DFT results

## PbSbAsO₆ [P312], +2.4% isotropic strain within the (0001) plane
GGA-PBEsol results
theoretical min. direct gap: 1.977 eV

## theta-aluminium oxide, uniaxial strain ∥ [010]: +0.5%
GGA-PBE results
atomic volume: 10 Å^3/atom
expt.: unstrained Al2O3 (C2/m): volume = 9.37 Å³/atom (diffraction)

## NbMoS₄ [P2/m]
DFT-LDA results
electronic density of states near the Fermi level (within about 0.2 eV): 0.489 states/eV per atom

## PdNiSi₂ [P2₁], -0.5% isotropic strain within the (010) plane
GGA-PBE results
cell length a: 4.509 Å
lattice constant b: 4.960 Å
c-axis lattice parameter: 4.677 Å
volumetric mass density: 7.032 g/cc
mean nearest-neighbour (NN) spacing: 2.421 Å
shortest Pd nearest-neighbour distance: 2.436 Å